Crystal	Space group	System	Method	Remark	Result	lab value
wurtzite GaN	-	-1.5% biaxial strain in the (0001) plane	r2SCAN+D3(BJ)-ATM	without LO-TO splitting	top optical phonon 716 cm⁻¹	unstrained GaN (P63mc): highest zone-centre phonon 692 cm⁻¹ (300 K, inelastic x-ray scattering)
cotunnite-type SnCl$_{2}$	-	-	HSE06@PBE	-	theoretical smallest direct gap 4.248 eV	band gap 3.9 eV (300 K, diffuse reflectance)
Br2 Mn1	-	2D sheet, on the lattice of MnCl2	GGA-PBE	without LO-TO splitting	top optical phonon 244 cm⁻¹	-
layered perovskite Sr$_{2}$TiO$_{4}$	-	-	GGA-PBEsol	doubtful	mean electron mass 0.59 electron masses	-
C5 Ti4 W1	R-3m	-2.25% biaxial strain in the (0001) plane	GGA-PBE	-	volume 9.8 Å³ per atom	-
Cs2S3	Cmc21	-	GGA-PBEsol	-	mean electron mass 0.65 electron masses	-
Ag1 Al2 Cu1 Se4	I-4	-	GGA-PBEsol	-	elastic Debye temperature 255.7 K	-
Cd1 Co2 O3	C2/m	+2% biaxial strain in the (001) plane	GGA-PBE	-	density of states within about 0.4 eV of the Fermi level 0.592 states/eV per atom; largest spin moment on one atom 2.362 μB; energy relative to the unstrained cell 5.453 meV/atom; mean in-plane stress, positive in tension 4.506 GPa	-